| Formula | Space group | Case | Method | Atomic volume [Å³/atom] | observed |
|---|---|---|---|---|---|
| rocksalt SnTe | Fm-3m | - | r²SCAN | 32.3 | volume 31.55 Å³/atom (diffraction) |
| lonsdaleite (C) | - | - | r2SCAN+rVV10 | 5.7 | volume 5.56 Å³/atom (diffraction) |
| WMoS6 | P21 | - | GGA-PBEsol | 24.5 | - |
| MnCoSn2O6 | R3 | (0001) in-plane biaxial strain of -3.6% | GGA-PBEsol | 11.1 | - |